Calculated properties

Within HSE06, Al₅S₈ (F-43m, cubic) is found to have a calculated band gap of 0.00 eV.
The (010) surface of MgSn5Te6 (C2/m) (19.8 Å film) was studied in vdW-DF3-opt1, where its calculated band gap equals 0.33 eV.
Sr₄Al₂InPbBi₈ (Pmm2, orthorhombic) was studied in r2SCAN, where its calculated band gap equals 0.00 eV.
Within HSEsol, a MgAu₈Al₂(110) slab (C2/m, monoclinic) (7.7 Å film) is found to have a calculated band gap of 0.00 eV.
a Hf₂Ge(101) slab (I4/mcm, tetragonal) (10.2 Å film) was studied in HSE03, where its calculated band gap equals 0.00 eV. As measured, bulk Hf2Ge (I4/mcm) has a band gap of 0 eV (metallic, no gap).
Within r2SCAN, a Ti₅CN₄(110) slab (I4/mmm, tetragonal) (4.2 Å film) is found to have a calculated band gap of 0.00 eV.
Within HSE06, Co₆NiAgCu₄ (Cm, monoclinic) is found to have a calculated band gap of 0.00 eV.
an Ag₃MnF₇(010) slab (Cm, monoclinic) (7.1 Å film) was studied in HSE06, where its calculated band gap equals 2.88 eV.
a Rb₂AgNiF₆(110) slab (Fm-3m, cubic) (5.9 Å film) was studied in HSE06, where its calculated band gap equals 2.24 eV.
Mg₅Zr₃Ta (Imm2, orthorhombic) was studied in HSEsol, where its calculated band gap equals 0.00 eV.
The (110) surface of PbSbO2I (P21/m) (11.0 Å film) was studied in HSEsol, where its calculated band gap equals 3.16 eV. Experiment gives bulk PbSbO2I (alloy, I4/mmm) a band gap of 2.48 eV (UV/Vis diffuse reflectance).
Ti6C3O2 (C2/m) was studied in optB86b-vdW+U, where its calculated band gap equals 0.00 eV.
Within HISS, the (001) surface of H2InPO5 (P-1) (13.0 Å film) is found to have a calculated band gap of 6.24 eV.
Within N12, the (010) surface of SrZn2F6 (C2/m) (4.0 Å film) is found to have a calculated band gap of 5.17 eV.
Within PBEsol, a Mg₂CdZnS₄(010) slab (Cm, monoclinic) (9.9 Å film) is found to have a calculated band gap of 2.58 eV.
The (100) surface of In2GaPSb2 (I-4m2) (8.7 Å film) was studied in HSE06, where its calculated band gap equals 1.14 eV.